1. CdZn3SO3 [Pm]: GGA-PBEsol B_0 92 GPa
2. Mn2AgAl [P4/mmm]: GGA-PBE (remark: not the ground state; doubtful) B_0 86 GPa
3. Hf3Zr2C5 [R-3m]: PET-MAD-S 1.6 (machine-learned potential) B_0 213 GPa
4. PbZnPF [P4/nmm]: SevenNet-l3i5 (machine-learned potential) B_0 68 GPa
5. AlGa2BP4 [P-42m]: PET-OMAD-S+D3(BJ) (machine-learned potential) B_0 101 GPa
6. Ta4WC5 [I4/m]: PET-OMAD-S (machine-learned potential) B_0 318 GPa
7. Hf2SiGeO8 [P-1]: MACE-MPA-0+D3(BJ) (machine-learned potential) B_0 215 GPa
8. Si3Ge3N8 [C2]: PET-OMat-S (machine-learned potential) B_0 216 GPa
9. rock-salt InN [Fm-3m]: GGA-PBE B_0 159 GPa [measured: bulk modulus 170 GPa]
10. beta-Co: optB88-vdW B_0 210 GPa [measured: bulk modulus 187 GPa (fcc)]
11. In2AlGaS6 [R3]: PET-OMAD-S (machine-learned potential) B_0 86 GPa
12. Ni3RuPt2 [C2/m]: MACE-MPA-0 (machine-learned potential) B_0 230 GPa
13. Hf2ZrC2N [P2/m]: PET-OMat-S (machine-learned potential) B_0 236 GPa
14. Hg2Zn3S4Se [Imm2]: Stillinger-Weber (force field) B_0 75 GPa
15. Ta5NbN3 [Cm]: PET-OMAD-S (machine-learned potential) B_0 261 GPa
16. face-centered cubic Ir: PET-OMat-S (machine-learned potential) B_0 334 GPa [measured: bulk modulus 355 GPa]